{"formula": "ordered Na₀.₈K₀.₂H", "sg": "R3̄m, #166", "xc": "PET-OMAD-S (machine-learned potential)", "elastic constant C44 [GPa]": 17.80, "Poisson's ratio (Hill average)": 0.168, "longitudinal speed of sound in a polycrystal [km/s]": 5.169, "transverse speed of sound in a polycrystal [km/s]": 3.267, "elastic Debye temperature [K]": 431.8}
{"formula": "Tl3FBr2", "sg": "Immm", "xc": "LDA", "mean electron effective mass [electron masses]": 0.26}
{"formula": "CuMnAs", "sg": "P4/nmm, #129", "case": "(001)-plane biaxial strain: -3%, cell clamped out of plane", "xc": "HSE06", "remark": "not the ground state; doubtful: it relaxed to a cell whose proportions differ from the given one's by over 8%", "density of states within about 0.2 eV of the Fermi level [states/eV per atom]": 0.203, "spin polarisation near the Fermi level [%]": -8.72, "largest spin moment on one atom [μB]": 4.472, "energy relative to the unstrained cell [meV/atom]": 18.77, "mean in-plane stress, positive in tension [GPa]": -6.582, "experiment": "CuMnAs (tetragonal Cu2Sb type, P4/nmm): ordered moment 3.6 μB (film, for Mn, 300 K, neutron diffraction)"}
{"formula": "In₂Ga₂Al₂SbAs₅", "sg": "P1, #1", "xc": "MACE-MPA-0 (machine-learned potential)", "shear modulus (Hill average) [GPa]": 26.68, "Young's modulus (Hill average) [GPa]": 69.42, "highest zone-centre vibration of the computed cell [cm⁻¹]": 330.4, "energy of mixing from InGaAlAs3 and InGaAlSb3 in the Cc structure [meV/atom]": 6.857, "Poisson's ratio (Hill average)": 0.301, "Vickers hardness (empirical estimate) [GPa]": 4.029}
{"formula": "ordered In₀.₅Ga₀.₅As₀.₂₅P₀.₇₅", "sg": "R3m, #160", "xc": "r2SCAN", "volume [Å³ per atom]": 23.8}
{"formula": "Ca₂HgNAs", "sg": "P4/mmm, #123", "xc": "rVV10", "density of states within about 0.2 eV of the Fermi level [states/eV per atom]": 0.295}
{"formula": "La₂AgIn₃", "sg": "P3m1, #156", "case": "at 1.5 GPa", "xc": "AM05", "volume [Å³ per atom]": 26.2}
{"formula": "VAg", "sg": "P4/nmm, #129", "case": "at 16 GPa", "xc": "CHGNet 0.3.0 (machine-learned potential)", "remark": "doubtful: it relaxed to a cell whose proportions differ from the given one's by over 8%; without LO-TO splitting", "highest zone-center phonon frequency [cm⁻¹]": 242}
{"formula": "Sr₄O₂SBr₂", "sg": "C2/m, #12", "xc": "HISS", "calculated smallest direct gap [eV]": 4.105}
{"formula": "DyV2O6", "sg": "P-31m", "xc": "r2SCAN", "volume [Å³ per atom]": 11.5}
{"formula": "Cd2HgIn3Sb3S3", "sg": "Cm", "xc": "HSE06", "volume [Å³ per atom]": 30.7}
{"formula": "VWS₂Te₂", "sg": "P6̄m2, #187", "xc": "r2SCAN+rVV10+SOC", "net magnetic moment [μB per atom]": 0.19}
{"formula": "WNi2", "sg": "Immm", "case": "+2% biaxial strain in the (001) plane", "xc": "SevenNet-0 (machine-learned potential)", "lowest optical phonon at the zone centre (negative if imaginary) [cm⁻¹]": 132.4}
{"formula": "Li₂CaGeSe₂S₂", "sg": "Fmm2, #42", "xc": "r2SCAN+SOC", "calculated smallest direct gap [eV]": 2.023}
{"formula": "La₂SnSe", "sg": "P4/mmm, #123", "xc": "mBEEF", "formation energy [eV per atom]": -1.50}
{"formula": "Cs2Na2HgP2", "sg": "R-3m", "xc": "BLYP+D3(BJ)", "remark": "doubtful", "hole mass (harmonic mean over directions) [m_e]": 1.771}
{"formula": "MgCu₂SiSeTe₃", "sg": "Cm, #8", "xc": "HISS", "calculated smallest direct gap [eV]": 2.110}
{"formula": "CGeSi3", "sg": "R3m", "xc": "r2SCAN+rVV10", "density of states within about 0.2 eV of the Fermi level [states/eV per atom]": 0.098}
{"formula": "Ti3Cu2", "sg": "I4/mmm", "xc": "HSE06", "bulk modulus [GPa]": 132}
{"formula": "Sr2Ca2Mg2SbAsP2", "sg": "Cm", "xc": "PBEsol", "volume [Å³ per atom]": 26.0}
{"formula": "WP", "sg": "I4₁md, #109", "xc": "PET-OMat-S (machine-learned potential)", "lowest optical phonon at the zone centre (negative if imaginary) [cm⁻¹]": 106.6}
{"formula": "V5Ge", "sg": "Cmmm", "xc": "r2SCAN", "density of states within about 0.4 eV of the Fermi level [states/eV per atom]": 0.924}
{"formula": "ZnSiSb₂", "sg": "I4̄2d, #122", "xc": "r2SCAN", "formation energy [eV per atom]": -0.02}
{"formula": "CaAl₂SiGeO₈", "sg": "P3, #143", "xc": "SCAN+rVV10", "formation energy [eV per atom]": -3.04}
{"formula": "ordered YAl₀.₅Ga₀.₅N₂", "sg": "C2/m, #12", "xc": "LDA (VWN)", "calculated band gap [eV]": 0.97}
{"formula": "Ag₃Au", "sg": "P6₃/mmc, #194", "xc": "PET-OMAD-S (machine-learned potential)", "volume [Å³ per atom]": 16.7}
{"formula": "ZrTaNiSi3", "sg": "Amm2", "xc": "PET-OMat-S (machine-learned potential)", "formation energy [eV per atom]": -0.48}
{"formula": "NbPt", "sg": "Amm2", "case": "+1% uniaxial strain along [001]", "xc": "PET-MAD-S 1.6 (machine-learned potential)", "remark": "without LO-TO splitting", "highest zone-center phonon frequency [cm⁻¹]": 213}
{"formula": "SrFeCoSi₂", "sg": "I4̄m2, #119", "xc": "LDA", "density of states within about 0.2 eV of the Fermi level [states/eV per atom]": 0.586}
{"formula": "ordered Cd₀.₄Zn₀.₆S₀.₈Se₀.₂", "sg": "I4̄m2, #119", "xc": "PBE0+SOC", "volume [Å³ per atom]": 22.6}
{"formula": "Ag2Te", "sg": "P212121", "xc": "PET-OMAD-S+D3(BJ) (machine-learned potential)", "formation energy [eV per atom]": 0.02, "experiment": "Ag2Te (P21/c): formation enthalpy -37.2 kJ/mol, or -0.129 eV/atom (298 K)"}
{"formula": "ordered Mg₀.₆Zn₀.₄Te", "sg": "I4̄m2, #119", "case": "in the Cd₃Zn₂Te₅ lattice", "xc": "PBEsol", "lowest optical phonon at the zone centre (negative if imaginary) [cm⁻¹]": 32.47}